compound; space group; system; observed; method; remark; result
BaCdSbF; P4/nmm; -; -; r2SCAN+rVV10; -; net magnetization 0.00 μ_B/atom
ScAsTe; P4/nmm; reaction: uptake_O2; -; the RPA on a reaction (on r2SCAN's orbitals, with some energies from r2SCAN); with the correction of another form of a product; RPA energy released on O₂ uptake 9.46 eV per molecule
Nb2FeCo3; P63/mmc; -; -; r2SCAN meta-GGA; -; "elastic shear modulus 73 GPa; E 193 GPa"
BaZrTe3; Pnma; -; -; diffusion Monte Carlo on cohesion (with LDA's fixed nodes); -; DMC cohesive energy 4.57 eV/atom
(210)-oriented potassium tetraselenotungstate surface; Pnma; -; -; r2SCAN+rVV10; -; γ_surf 0.25 J/m^2
β-tin selenide; -; -; "SnSe (orthorhombic Pnma layered): band gap 0.83 eV (295 K, near-infrared absorption spectroscopy); SnSe (orthorhombic layered, Pnma): smallest direct gap 1.06 eV (single crystal, 300 K, spectroscopic ellipsometry)"; HSE06 hybrid DFT; -; "calculated minimum direct band gap 0.72 eV; calculated energy gap including spin-orbit interaction 0.45 eV"
BaHg₈; C2/m; -; -; the RPA on formation and cohesion (on r2SCAN's orbitals); -; "RPA energy of formation ΔEf -0.201 eV/atom; RPA atomization energy per atom 0.76 eV/atom"
(001)-oriented Ti₃B₄ surface; Immm; -; -; r2SCAN meta-GGA; -; γ_surf 2.32 J/m^2
strontium hypophosphite; C2/c; -; volume 12.49 Å³/atom (293 K, diffraction); r2SCAN meta-GGA; -; mean atomic volume 12.7 A^3/atom
RuRh; P6̄m2; -; -; r2SCAN meta-GGA; -; mean atomic volume 13.6 A^3/atom
CaYBiSe4; P2/m; -; -; AFQMC on the volume (with the RPA's size correction); -; "AFQMC bulk modulus 45.7 GPa; V_AFQMC 28.14 A^3/atom; AFQMC volume correction -0.7 %"
In2Ru2O7; Fd-3m; -; -; r2SCAN meta-GGA; the magnetic order is undecided; net magnetization 0.00 μ_B/atom
(101̄)-oriented ordered Ta₀.₅Nb₀.₅O₂ surface; P2₁; -; -; r2SCAN meta-GGA; may be polar; γ_surf 1.45 J/m^2
La₁₂Co₆Tl; Im3̄; -; -; r2SCAN meta-GGA; the magnetic order is undecided; "max. atomic moment 0.97 μ_B; magnetisation μ0M 0.01 T; absolute DOS spin polarization at EF 6 %; energetic preference for ferromagnetism over the lowest-lying alternative ordering -16 meV per magnetic atom"
ordered Cs₀.₇₅Na₀.₂₅Pb; Cmcm; -; volume 43.46 Å³/atom (diffraction); HSEsol; -; mean atomic volume 43.5 A^3/atom
CuCdGaS3; Cm; -; -; r2SCAN+rVV10; -; "elastic shear modulus 27 GPa; E 72 GPa"
TiPtSi; Pnma; -; -; r2SCAN meta-GGA; -; incompressibility 204 GPa
NiOsO₄; Cmmm; u: 6.5, j: 0.93, double counting: following, bands: pbesol, kelvin: 600; -; PBEsol+DMFT at 600 K with U = 6.5 eV and J = 0.93 eV; -; DMFT magnetic-ion character of the band-edge states (lesser of the two edge values, 0 if there is no gap or a broad band defines it) 0.00 %
Fe₁₃Ge₂; P1̄; -; -; r2SCAN meta-GGA; -; net magnetization 2.23 μ_B/atom
GeMoO₂; R3̄m; -; -; r2SCAN meta-GGA; -; calculated band gap 0.00 eV
cation-ordered wurtzite Zn₃WN₄; -; -; -; r2SCANh; -; net magnetization 0.00 μ_B/atom
Ba3Ti3O6(BO3)2; P-62m; -; volume 13.03 Å³/atom (diffraction); r2SCAN meta-GGA; -; mean atomic volume 12.8 A^3/atom
YSc2O4; Pm; -; -; r2SCAN meta-GGA; -; net magnetization 0.02 μ_B/atom
(331)-oriented Cu₂ZrSn surface; Fm3̄m; -; -; r2SCAN meta-GGA; perhaps lowered by a distortion; γ_surf 0.94 J/m^2
Fe₃Pd₄Cu; P4/mmm; -; -; r2SCAN meta-GGA; -; "mass density 10.01 g/cm3; energy relative to the most stable decomposition products 18 meV atom⁻¹; density of states at the Fermi level 0.45 per eV per atom"
Zr₃NbC₄; R3̄m; -; -; r2SCAN, Reuss's bound at 300 K; -; bulk modulus (Reuss bound) at room temperature calculated with r²SCAN 242.2 GPa
Rb₂LiNbSe₄; Fddd; -; -; derived from G0W0 from HSE06; -; ΔEg (G₀W₀ − HSE06) 0.92 eV
wurtzite mercury sulfide; P6₃mc; -; HgS (F-43m): volume 25.05 Å³/atom (diffraction); DFT (PBEsol); -; mean atomic volume 25.4 A^3/atom
YSc₂Al; Immm; -; -; r2SCAN meta-GGA; -; "elastic shear modulus 42 GPa; E 101 GPa"
La₃CuO₆; P2/m; -; -; r2SCAN+U; -; enthalpy of formation -3.03 eV/atom
Mg₁₅Si; P6̄m2; -; -; r2SCAN meta-GGA; -; calculated band gap 0.00 eV
CrZrSe₄; P3m1; double counting: fixed, kelvin: 600; -; r2SCAN+DMFT at 600 K with a fixed double counting, paramagnetic; -; "DMFT bandgap Eg in the PM phase 0.0 eV; largest long-lived local moment of the paramagnet along a single axis from dynamical mean-field theory 2.50 μ_B; largest DMFT instantaneous on-site magnetic moment (z component) 2.95 μ_B"